1. Na₂PtH₆ (space group Fm-3m, No. 225), biaxially strained by +2% in the (001) plane: GW (G0W0@PBE) calculated bandgap energy 5.76 eV
2. Ga3NSe3 (space group P-62m): HSE06@PBE calculated bandgap energy 2.02 eV
3. ordered Mg₀.₅Zn₀.₅Sc₂O₄ (space group F-43m, No. 216), uniaxial strain ε = +1.2% along [001]: PBEsol calculated bandgap energy 3.52 eV
4. ScAgSTe (space group Pmm2, No. 25): HSE06 calculated bandgap energy 0.60 eV
5. Ca₃Y₃Sn₂ (space group Pmmm, No. 47): rSCAN calculated bandgap energy 0.00 eV
6. ZrWO₅ (space group I4mm, No. 107), lattice fixed to that of TiWO₅: PBE0 calculated bandgap energy 3.71 eV
7. ordered In₀.₂₅Ga₀.₇₅N (space group Cm, No. 8), biaxially strained by +1% in the (100) plane: HSE06@PBE calculated bandgap energy 1.89 eV [expt.: In0.25Ga0.75N (alloy, P63mc): band gap 2.55 eV (film, 105 nm, 295 K, optical transmission)]
8. PbCdS₂ (space group R-3m, No. 166): PBE calculated bandgap energy 0.85 eV